Calculated properties

Formula & Symmetry & System & Method & Remark & Result & observed \\
\hline
ordered Cd$_{0.25}$Zn$_{0.75}$S & P3m1 & - & LDA & - & enthalpy of formation -0.90 eV atom⁻¹ & - \\
wurtzite BAs & - & - & PBEsol & without LO-TO splitting & maximum zone-center phonon frequency (no LO-TO splitting) 702 cm^-1 & BAs (zinc blende, F-43m): highest zone-centre phonon = 698 cm⁻¹ (single crystal, 294 K, Raman spectroscopy) \\
Cu$_{2}$InAlTe$_{4}$ & I$\bar{4}$ & ε_[110] = +1.2%, uniaxial & PET-OMAD-S (machine-learned potential) & - & V/N 28.5 Å³ per atom & - \\
ordered Hf$_{0.25}$Ti$_{0.75}$O$_{2}$ & Immm & - & PBE & - & cell parameter a 6.075 Å; lattice constant b 6.625 Å; cell parameter along the c axis 6.678 Å; crystallographic density D$_{x}$ 5.561 g/cm^3; average nearest-neighbor distance 1.973 Å & - \\
Sr$_{2}$TiRuO$_{6}$ & P4/mmm & at 6 GPa & PBE & doubtful & net magnetic moment μ 0.07 μ_B/atom & - \\
FeCr2Ge2O8 & P21/c & - & PBE+U & - & cell parameter a 5.772 Å; lattice constant b 4.998 Å; cell parameter along the c axis 10.54 Å; β (conventional cell) 92.60 degrees & - \\
Fe2Pt2Ni & I4mm & - & PBE & - & calculated band-gap energy 0.00 eV & - \\
HfSn$_{3}$O$_{6}$ & P4/mmm & - & r2SCAN0 & - & calculated band-gap energy 3.77 eV & - \\